First-principles data

When cubic TiPdPb (space group F-43m) is calculated with EAM (force field), the compression modulus is 92 GPa.
When SrSnCuSe3 (space group P21/m) is calculated with HSE06 hybrid DFT (remark: doubtful: the average over energy may be far from the value at the Fermi level itself, and can even change the other way), the DOS near E_F (about ±0.4 eV) is 0.346 states/eV per atom.
We ran PET-MAD-S 1.6 (machine-learned potential) on orthorhombic La2Fe2CoPtB4 (space group C222) (+0.75% axial strain in the [001] direction) and found that its total energy per atom referenced to zero strain is 0.554 meV atom⁻¹ and its uniaxial stress σ (positive in tension) is 1.649 GPa.
We ran rSCAN on LaC2 (space group Fm-3m) and found that its DOS near E_F (about ±0.2 eV) is 0.859 states/eV per atom and its average Fermi velocity is 5.287 10⁵ m/s.
When Pb3MgSnSe5 (space group R-3m) (R-3m order with 33% unlike pairs) is calculated with HSE06 hybrid DFT, the calculated band gap is 0.46 eV.
When orthorhombic Sc6Zn5In (space group Cmmm) (lattice fixed to that of Sc6Zn5Al) is calculated with r2SCAN meta-GGA, the calculated band gap is 0.00 eV.
We ran GGA-PBEsol on tetragonal AuCd2InS4 (space group I-42m) (remark: doubtful: the gap is so narrow that the bands may be crossed or inverted) and found that its calculated band gap is 0.03 eV.
We ran mBJ on orthorhombic calcium tetraborate (CaB4O7) (space group Cmcm) ((001)-plane biaxial strain: +1.2%) and found that its harmonic average of the effective mass of holes over crystal directions is 3.402 m_e.
When tetragonal Zn2InSn2 (space group I4/mmm) is calculated with r2SCAN meta-GGA, the mean atomic volume is 23.5 Å³ per atom.
When hexagonal Mo2Ir3Co3 (space group P-6m2) is calculated with GGA-PBEsol, the DOS near E_F (about ±0.2 eV) is 0.756 states/eV per atom, the DOS spin polarization near E_F is 8.82 % and the largest atomic spin magnetic moment is 0.581 Bohr magnetons.
When orthorhombic Ca8Zn6AlCd (space group Cmmm) is calculated with GGA-PBEsol, the mean atomic volume is 24.2 Å³ per atom.
We ran GGA-PBEsol on Mn2Fe4CoNi5 (space group Pmm2) (remark: without LO-TO splitting) and found that its highest-frequency Γ mode without LO–TO splitting is 302 cm^-1.
When Ti3InN (space group Pm-3m) (-1.6% uniaxial strain along [001]) is calculated with DFT-LDA, the total energy per atom referenced to zero strain is 0.461 meV atom⁻¹ and the uniaxial stress σ (positive in tension) is -1.434 GPa.
We ran GGA-PBEsol on CuInTe2 (space group I-42d) (-2.25% uniaxial strain along [001]) and found that its mean atomic volume is 29.4 Å³ per atom. Measurements on unstrained CuInTe2 (I-42d) find a volume of 29.33 Å³/atom (diffraction).
When orthorhombic Fe4Ni3Mn (space group Pmmm) is calculated with HSE06 hybrid DFT (remark: doubtful: it relaxed to a cell whose proportions differ from the given one's by over 8%), the magnetic moment is 2.33 Bohr magnetons per atom.
When tetragonal Ag4Ga3 (space group I4mm) is calculated with r2SCAN meta-GGA, the formation energy is 0.07 eV per atom.
We ran TM on tetragonal ReIr8 (space group I4/mmm) and found that its DOS near E_F (about ±0.2 eV) is 0.731 states/eV per atom.
When trigonal GaAl4BAs6 (space group P3m1) is calculated with GGA-PBEsol, the G_VRH is 41.93 GPa, the VRH-averaged elastic modulus E is 106.3 GPa, the elastic tensor component C11 is 133.5 GPa, the elastic tensor component C12 is 48.43 GPa and the elastic tensor component C13 is 40.62 GPa.
We ran B1WC on chalcopyrite copper gallium ditelluride and found that its calculated band gap is 1.24 eV. In the lab, CuGaTe2 (I-42d) shows a band gap of 1.23 eV (chalcopyrite).
We ran r2SCAN meta-GGA on Ga3In4As4Sb3 (space group R3m) (at 4 GPa) and found that its ΔV/V_0 is -6.054 %.
When tetragonal Pu3Ga (space group P4mm) is calculated with PET-OMat-S (machine-learned potential), the G_VRH is 34.91 GPa, the VRH-averaged elastic modulus E is 85.33 GPa, the elastic tensor component C11 is 137.9 GPa, the elastic tensor component C12 is 23.82 GPa, the elastic tensor component C13 is 33.84 GPa and the elastic tensor component C33 is 49.96 GPa.
When BaSe (space group P63/mmc) is calculated with TPSSh, the calculated E_g^dir is 3.271 eV. Experimentally, BaSe (phase not stated) has a smallest direct gap of 3.66 eV (2 K, at X).
We ran EAM (force field) on FePd3Ni4 (space group Immm) and found that its compression modulus is 153 GPa.
We ran r2SCAN meta-GGA on In4Al3P5As2 (space group R3m) (+1% uniaxial strain along [11-20]) and found that its total energy per atom referenced to zero strain is 0.758 meV atom⁻¹ and its uniaxial stress σ (positive in tension) is 1.005 GPa.
We ran GGA-PBEsol on cubic RaSrCaFeS6 (space group F-43m) and found that its magnetic moment is 0.30 Bohr magnetons per atom.
We ran WC on a 2D sheet of GaB3N2P2 (uniaxial strain ε_yy = -2%, y in-plane and ⊥ shortest lattice vector) (remark: doubtful: the cell may not be fully relaxed) and found that its electron affinity (EA) is 3.53 eV.
We ran r2SCAN meta-GGA on monoclinic AlTa2W8 (space group C2/m) and found that its mean atomic volume is 16.2 Å³ per atom.
We ran MACE-MPA-0 (machine-learned potential) on monoclinic Ca5BiPO2 (space group Cm) and found that its formation energy is -1.84 eV per atom.
When tetragonal Cu5FCl4 (space group I4/mmm) is calculated with r2SCAN meta-GGA, the mean atomic volume is 16.5 Å³ per atom.
When tetragonal TiAgCo2 (space group P4/mmm) is calculated with GGA-PBEsol, the calculated band gap is 0.00 eV.
We ran GGA-PBEsol on Ce2O2S (space group P-3m1) (+3% biaxial strain in the (0001) plane) and found that its mean atomic volume is 18.3 Å³ per atom.
When YAl2CNO (space group R-3m) is calculated with r2SCAN meta-GGA, the harmonic average of the effective mass of holes over crystal directions is 0.454 m_e.